First-principles data

We ran rev-vdW-DF2 on Cu$_{2}$CdPbO$_{4}$ [P4mm] and found that its formation energy is -0.71 eV/atom.
When B$_{2}$NP [P$\bar{3}$m1] is calculated with r2SCAN meta-GGA (remark: doubtful: it includes the strain energy of another functional's geometry), the formation energy is 1.29 eV/atom.
We ran GGA-PBE on Li$_{2}$ZrWO$_{6}$ [R3] (remark: doubtful: it includes the strain energy of another functional's geometry) and found that its formation energy is -2.60 eV/atom.
We ran r2SCAN meta-GGA on ordered In$_{0.5}$Ga$_{0.25}$Al$_{0.25}$Sb [Cm] and found that its formation energy is -0.24 eV/atom.
When KBiZr$_{2}$O$_{6}$ [Pmm2] is calculated with GGA-PBE, the formation energy is -2.60 eV/atom.
When PbBi$_{2}$ZrO$_{6}$ [I$\bar{4}$2m] is calculated with AM05 (remark: doubtful: it includes the strain energy of another functional's geometry), the formation energy is -1.38 eV/atom.
When AgAsSe2 [R-3m] is calculated with r2SCAN meta-GGA, the formation energy is -0.09 eV/atom. In the lab, AgAsSe2 (phase not stated) shows a formation enthalpy of -54.4 kJ/mol (298 K, EMF).
When ordered Ga$_{0.5}$Al$_{0.5}$N [Pmn2$_{1}$] is calculated with GGA-PBE, the formation energy is -0.92 eV/atom.
When Ag$_{3}$Ni$_{3}$Sn$_{2}$ [P$\bar{4}$m2] is calculated with MACE-MPA-0 (machine-learned potential), the formation energy is 0.00 eV/atom.
We ran GGA-PBE on BaAl$_{2}$SnO$_{6}$ [P4/mmm] and found that its formation energy is -2.20 eV/atom.
When WS$_{3}$ [P$\bar{4}$2$_{1}$m] is calculated with rVV10 (remark: doubtful: it includes the strain energy of another functional's geometry), the formation energy is -0.34 eV/atom.
When TaMoW$_{2}$ [Pmmm] is calculated with SevenNet-0 (machine-learned potential), the formation energy is -0.20 eV/atom.
We ran r2SCAN+rVV10 on α-quartz GeO2 [P3121] (remark: doubtful: it includes the strain energy of another functional's geometry) and found that its formation energy is -1.83 eV/atom. As measured, GeO2 (P3121) has a formation enthalpy of -131.7 kcal/mol (quartz type).
When CoAu$_{2}$InP$_{7}$ [P2$_{1}$/m] is calculated with GGA-PBE, the formation energy is -0.10 eV/atom.
When Os$_{2}$Ge$_{3}$ [P$\bar{4}$c2] is calculated with r2SCAN meta-GGA, the formation energy is -0.07 eV/atom.
When ZnAg$_{2}$Sn [Fm$\bar{3}$m] is calculated with GGA-PBEsol, the formation energy is 0.09 eV/atom.
We ran r2SCAN meta-GGA on AuInSnO4 [Pmc21] and found that its formation energy is -1.27 eV/atom.
We ran GGA-PBE on Sr$_{2}$ZrRuO$_{6}$ [I4/m] (remark: doubtful: it includes the strain energy of another functional's geometry) and found that its formation energy is -2.54 eV/atom.
When Nb3Mo2CN4 [Amm2] is calculated with WC, the formation energy is -1.13 eV/atom.
When CsAgMgSe2 [P-4m2] is calculated with DFT-LDA, the formation energy is -0.41 eV/atom.
We ran GGA-PBE on cubic CsPbI$_{3}$ and found that its formation energy is -1.13 eV/atom. Experiment gives CsPbI3 (Pnma) a formation enthalpy of -538.9 kJ/mol (solution calorimetry in DMSO).
We ran GGA-PBE on ordered W$_{0.5}$Mo$_{0.5}$O$_{3}$ [Pmm2] (remark: doubtful: it includes the strain energy of another functional's geometry) and found that its formation energy is -2.02 eV/atom.
When GeSb2Se4 [R-3m] is calculated with GGA-PBEsol, the formation energy is -0.07 eV/atom.
We ran GGA-PBEsol on L12 Fe3Ni [Pm-3m] and found that its formation energy is 0.05 eV/atom.
We ran SevenNet-l3i5 (machine-learned potential) on YInAlN$_{3}$ [P2$_{1}$] and found that its formation energy is -0.95 eV/atom.
When pyrochlore Cd$_{2}$Ta$_{2}$O$_{7}$ is calculated with DFT-LDA (remark: doubtful: it includes the strain energy of another functional's geometry), the formation energy is -2.54 eV/atom.
When MgTiO$_{3}$ [I4/mcm] is calculated with GGA-PBE, the formation energy is -2.71 eV/atom. Experimentally, MgTiO3 (R-3) has a formation enthalpy of -1570 kJ/mol (298 K, Kubaschewski's thermochemical tables).
When CdZnS2 [P3m1] is calculated with GGA-PBEsol, the formation energy is -0.69 eV/atom.
We ran GGA-PBEsol on BaSr$_{2}$Ti$_{3}$O$_{9}$ [P$\bar{3}$m1] and found that its formation energy is -3.27 eV/atom.
When Be$_{3}$Cd$_{4}$SeTe$_{6}$ [Cm] is calculated with PBE+D3, the formation energy is -0.28 eV/atom.
We ran GGA-PBE on ordered In$_{0.75}$Ga$_{0.25}$N [Pm] and found that its formation energy is -0.02 eV/atom.
We ran DFT-LDA on ordered W$_{0.75}$Mo$_{0.25}$SeTe [Pm] (remark: doubtful: it includes the strain energy of another functional's geometry) and found that its formation energy is -0.37 eV/atom.